Formula  Space group  Case  Theory  Computed band gap [eV]  measured
Lu4S4TeSe  C2/m  -  SG4  1.52  -
ordered TiTe0.5Se2.5  Pm  -  r2SCAN+D3(BJ)  0.00  -
silicon carbide  P42/mnm  -1% strain applied along the [100] axis  DFT-HSE06  3.03  unstrained SiC (phase not stated): band gap = 2.86 eV (indirect)
LaZnSi  P-6m2  -  HSEsol  0.00  -
AgBiO2  C2/m  -  r2SCAN+rVV10  1.68  -
ordered Nb4CuAl0.5In0.5  P422  -  SCAN  0.00  -
CdPdAu6  I4/mmm  external pressure of 6 GPa  DFT (LDA)  0.00  -
Al5N2AsSb2  Cm  -  DFT-HSE06  0.00  -
NaFeS3  R-3  (0001) biaxial strain, ε_∥ = +2%, ε_⊥ = 0  N12-SX  0.00  -
GaGeBi  R-3m  -  DFT-PBEsol  0.00  -
ordered Mg0.25Zn0.75S0.5Se0.5  R3m  -  r2SCAN+D3(BJ)  2.12  -
calcium indium sulfide  Cccm  -  r2SCAN+D3(BJ)-ATM  2.63  CaIn2S4 (Fd-3m): optical gap = 2.03 eV (powder, direct, hydrothermal microspheres, UV-Vis DRS Tauc plot)
MnCo  Pmma  -0.5% biaxial strain in the (001) plane  DFT-HSE06  0.00  -
wurtz-stannite Ag2CdSiS4  -  under +1.2% shear between [010] and [100]  DFT-HSE06  2.21  unstrained Ag2CdSiS4 (Pmn21): band gap = 2.56 eV (powder, diffuse reflectance)
SnSe2  Fdd2  -  DFT-PBEsol  1.00  SnSe2 (P-3m1): band gap = 1.05 eV (approximate value)
ZnIn2SnP4  I-42m  -  HSE12s  1.59  -
Ba3Sc4O9  R-3  (11-20) biaxial strain, ε = +3%  r2SCAN+rVV10  3.83  -
Ba3Ca4O7  Immm  on the lattice of Ba3Sr4O7  DFT-HSE06  3.83  -
Cu3TaSe2Te2  Cmm2  -  DFT-HSE06  1.89  -
indium tantalate  Cmmm  lattice fixed to that of GaTaO4  WC  2.86  -
ordered CdS0.2Te0.8  I-4  under +2.25% shear between [001] and [110]  PBEsol+D3(BJ)  0.52  -
Ag2SiSe3  P21/c  uniaxially strained by -3.6% along [010], zero transverse strain  r2SCAN50  4.41  -
LaGa2Al2  I4/mmm  -  DFT (LDA)  0.00  -
HfAl2Si  I4/mmm  -  DFT-HSE06  0.00  -